Calculated properties

vysotskite (PdS) (space group P42/m); HSE06+D3; mean atomic volume 16.6 A^3/atom; vs expt.: volume = 17.07 Å³/atom (diffraction)
monoclinic zinc diarsenide; HSEsol; computed energy band gap 0.88 eV; vs expt.: band gap = 1.05 eV (monoclinic, exciton optical spectroscopy)
magnetite (iron(II,III) oxide) (space group Fd$\bar{3}$m); BEEF-vdW (remark: the same as without the splitting, since it is a metal in BEEF-vdW); highest zone-centre mode frequency (LO/TO splitting included) 594 1/cm
zircon-type holmium phosphate; B3LYP (remark: without LO-TO splitting); maximum zone-center phonon frequency (no LO-TO splitting) 1049 1/cm; vs expt.: highest zone-centre phonon = 1057 cm⁻¹ (Raman)
TaNi3 (space group P21/m); DFT (LDA); total magnetic moment per atom 0.00 μB per atom
rock-salt rubidium iodide (space group Fm$\bar{3}$m); vdW-DF3-opt2; mean atomic volume 48.2 A^3/atom; vs expt.: volume = 49.21 Å³/atom (diffraction)
rock-salt SrTe (space group Fm-3m); AM05; mean atomic volume 36.7 A^3/atom
cubic pyrochlore silver antimonate; DFT (PBE); formation energy from the elements -0.94 eV per atom
monoclinic lanthanum phosphate; hybrid DFT (HSE06); C$_{33}$ 166 GPa; C$_{44}$ 47.0 GPa; C$_{66}$ 47.3 GPa
strontium nitrate (space group Pa$\bar{3}$); RPBE; computed min. direct gap 3.77 eV
fcc calcium; vdW-DF-cx; unit-cell edge length a 5.467 angstrom; vs expt.: a = 5.582 Å (293 K)
calcium magnesium silicide (space group Pnma); DFT (r2SCAN); mean atomic volume 22.7 A^3/atom; vs expt.: volume = 22.68 Å³/atom (100 K, diffraction)